## sinoite (disilicon dinitride oxide), +2% biaxial strain in the (100) plane
DFT (r2SCAN) results
volume: 12.2 Å³ per atom
measured: unstrained Si2N2O (Cmc21): volume = 11.82 Å³/atom (diffraction)

## rhombohedral LiNO3 (lithium nitrate) (R-3c), +0.5% uniaxial strain along [11-20]
DFT (PBEsol) results
average transverse strain: -0.108 %

## orthorhombic Sc2InGaN4 (Pmm2), -0.5% biaxial strain in the (001) plane
PET-OMAD-S (machine-learned potential) results
E_strained − E_unstrained: 0.740 meV atom⁻¹
average of the two in-plane principal stresses (tension taken as positive): -2.140 GPa

## tetragonal BaPbZr2O6 (P4/mmm), -1% biaxial strain in the (001) plane
DFT (PBE) results
average electron effective mass: 0.89 m_e

## CdTeMoO6, sheet, -3% uniaxial strain in its plane, at right angles to a shortest lattice vector
DFT (PBEsol) results
ionization potential (IP): 8.01 eV

## rhombohedral Zr4TiN5 (R-3m)
DFT (r2SCAN) results
E_form: -1.96 eV/atom

## orthorhombic W3MoO12 (Pmm2), +1.6% biaxial strain in the (001) plane
DFT (PBEsol) results
remark: without LO-TO splitting
highest phonon wavenumber at q = 0 (without LO–TO splitting): 967 1/cm

## orthorhombic Ba2GeO4 (barium orthogermanate) (Pnma), at 6 GPa
HSEsol results
calculated Eg^dir: 6.197 eV

## rhombohedral Rh4PbAs (R-3m)
DFT (PBEsol) results
calculated bandgap: 0.00 eV

## tetragonal CaTaB4C4 (P4/m)
MACE-MPA-0 (machine-learned potential) results
volume: 9.0 Å³ per atom

## CsCuZrN2 (P-4m2)
PET-MAD-S 1.6 (machine-learned potential) results
E_form: -0.71 eV/atom

## calcite-type scandium borate (R-3c), +1.2% biaxial strain in the (0001) plane
MACE-MPA-0 (machine-learned potential) results
E_strained − E_unstrained: 3.267 meV atom⁻¹
average of the two in-plane principal stresses (tension taken as positive): 4.166 GPa